DFT results

Q: What does rev-vdW-DF2 give for ZrNi6Zn in P-6m2?
A: The net magnetization is 0.0 Bohr magnetons per atom.

Task: estimate the r2SCAN+D3(BJ) result for monoclinic Ge$_2$H$_4$O$_2$SSe in Pc.
Answer: orientationally averaged effective hole mass (harmonic average) 1.125 m₀

Task: estimate the DFT-LDA result for rhombohedral ordered Sc$_{0.75}$Al$_{0.25}$N in R$\bar{3}$m (remark: doubtful: it includes the strain energy of another functional's geometry).
Answer: energy per atom referenced to the P2/m atomic arrangement -38.23 meV atom⁻¹

Q: What does DFT (PBEsol) give for tetragonal Ca$_3$Ag$_2$Sn intermetallic in P4/mmm (on the lattice of Ca3Ag2Ga)?
A: The DOS within ~0.2 eV of E$_F$ is 0.495 states/eV per atom.

Q: What does r2SCAN meta-GGA give for cubic IrSbTe in P2$_1$3 (+1% biaxial strain in the (111) plane)?
A: The orientationally averaged effective hole mass (harmonic average) is 0.286 m₀, the energy difference ΔE with respect to the unstrained lattice is 3.522 meV atom⁻¹ and the direction-averaged in-plane stress σ$_{ip}$ (positive for tension) is 2.497 GPa.

Q: What does PET-OMat-S (machine-learned potential) give for Cu2Sb-type MnAlGe in P4/nmm (-1% uniaxial strain along [100])?
A: The atomic volume is 15 Å3/atom.
Measurements on unstrained MnAlGe (P4/nmm) find a volume of 15.15 Å³/atom (diffraction).

Task: estimate the PET-MAD-S 1.6 (machine-learned potential) result for monoclinic Pb$_6$Zn$_4$Se$_4$TeS$_5$ in Pm.
Answer: atomic volume 26 Å3/atom

Q: What does mBEEF give for Cr3FeAl4 in P4/mmm (remark: not the ground state)?
A: The spectral reflectance at 589 nm is 47.41 %, the refractive index at 589 nm is 3.476, the extinction coefficient κ (λ = 589 nm) is 2.530, the refractive index at 193 nm is 2.385 and the extinction coefficient κ (λ = 193 nm) is 2.073.